At the HSE level, Pd2AuTe6 (space group P-31m) (+2.4% biaxial strain in the (0001) plane) shows a calculated band gap E_g of 0.00 eV. Measurements on C18H12 (C2/c) at ambient pressure find an optical gap of 3.3 eV (20 K, transmission EELS). According to HSE06+D3, chrysene (C18H12) (at 1.5 GPa) has a calculated band gap E_g of 3.03 eV. At the HSE level, V2Mn4GeSi (space group P4/mmm) (P4/mmm order with 33% unlike pairs) shows a calculated band gap E_g of 0.00 eV. According to HSE06+D3(BJ), monoclinic BiAs7Te12 (space group Pm) has a calculated band gap E_g of 0.45 eV. According to DD-r²SCANH, rhombohedral KLiNb2Se6 (space group R3) has a calculated band gap E_g of 1.25 eV. When UAs2 (P4/nmm) is measured, the band gap is 0 eV (a metal, no gap). According to HSE, tetragonal uranium diarsenide (UAs2) (space group P4/nmm) has a calculated band gap E_g of 0.00 eV. According to PBEsol+SOC, WIrCoCu (space group F-43m) (at 6 GPa) has a calculated band gap E_g of 0.00 eV. According to SOGGA, tetragonal MnNi5Ga4 (space group P4/mmm) (at 20 GPa) has a calculated band gap E_g of 0.00 eV. According to HSE, hexagonal Ti2PSb (space group P63/mmc) has a calculated band gap E_g of 0.00 eV. At the OFR2 level, orthorhombic Mg2Al (space group Pnma) shows a calculated band gap E_g of 0.00 eV. According to GGA-PBEsol, tetragonal KLaHf2O6 (space group P4/mmm) has a calculated band gap E_g of 3.42 eV. According to rSCAN, monoclinic PbSn4Se5 (space group C2/m) (+2.4% biaxial strain in the (001) plane) has a calculated band gap E_g of 0.00 eV. At the r²SCAN level, orthorhombic Y2ScZn6Al6 (space group Fmmm) (+2.4% uniaxial strain along [001]) shows a calculated band gap E_g of 0.00 eV. In the lab, Ga2AlN3 (alloy, P63mc) shows a band gap of 4.09 eV (film, photoluminescence peak). According to M11, orthorhombic Ga2AlN3 (space group C222) has a calculated band gap E_g of 9.33 eV. At the HSE level, MoAsP (space group Pca21) (+1% biaxial strain in the (001) plane) shows a calculated band gap E_g of 0.00 eV. In experiments on unstrained ZnAu (CsCl type, Pm-3m), the band gap is 0 eV (a metal, no gap). According to HSE, ZnAu (space group P4/mmm) (on the lattice of TaAu) has a calculated band gap E_g of 0.00 eV. As measured, unstrained Cr (Im-3m) has a band gap of 0 eV (a metal, no gap). At the LDA level, alpha-chromium metal (-1% biaxial strain in the (001) plane) shows a calculated band gap E_g of 0.00 eV. According to GGA-PBEsol, orthorhombic Cs3H2F (space group Fmmm) has a calculated band gap E_g of 2.41 eV. According to B1WC, tetragonal In4GeBi2Te (space group I-42m) (on the lattice of In4GeSb2Te) (remark: doubtful: the run may have ended in a false, metastable or unconverged electronic or spin state) has a calculated band gap E_g of 0.28 eV. At the GGA-PBEsol level, tetragonal Nb7Ge (space group I4/mmm) (-1.5% uniaxial strain along [110]) shows a calculated band gap E_g of 0.00 eV. In the lab, unstrained ZnO (P63mc) shows a band gap of 3.2 eV (bulk). According to rSCAN, zincite (zinc(II) oxide) (-1.2% biaxial strain in the (10-10) plane) has a calculated band gap E_g of 1.23 eV. At the GGA-PBEsol level, tetragonal V2MnAl (space group P42/mmc) shows a calculated band gap E_g of 0.00 eV. At the LAK level, tetragonal Ba2Pb4HfO8 (space group I4/mmm) (at 3 GPa) shows a calculated band gap E_g of 1.22 eV. When unstrained Ca3SiO (Imma) is measured, the band gap is 0.87 eV (powder, diffuse reflectance). At the HSE level, orthorhombic Ca3SiO (space group Imma) (+2% uniaxial strain along [100], other dimensions held) shows a calculated band gap E_g of 0.57 eV. At the LDA level, monoclinic Fe3Pd8 (space group C2/m) shows a calculated band gap E_g of 0.00 eV. According to mBEEF, hexagonal Hf3Zr3GeSi2 (space group P-62m) (+1.5% biaxial strain in the (11-20) plane) has a calculated band gap E_g of 0.00 eV. At the HSE06+D3(BJ) level, trigonal NbMo3Se6Te2 (space group P3m1) (at 6 GPa) shows a calculated band gap E_g of 0.00 eV. According to r²SCAN+D3(BJ), orthorhombic AgNCO (space group Cmcm) (at 8 GPa) has a calculated band gap E_g of 1.69 eV. At the HSE level, trigonal YLuN2 (space group P-3m1) (at 8 GPa) shows a calculated band gap E_g of 0.87 eV. At the RS-DDH level, trigonal Fr2TiH6 (space group P-3m1) (on the lattice of Fr2HfH6) shows a calculated band gap E_g of 3.85 eV. According to LDA, SrAg6Si2 (space group P4/mmm) has a calculated band gap E_g of 0.00 eV. At the RS-DDH level, Al7N2P2As3 (space group Cm) shows a calculated band gap E_g of 1.63 eV.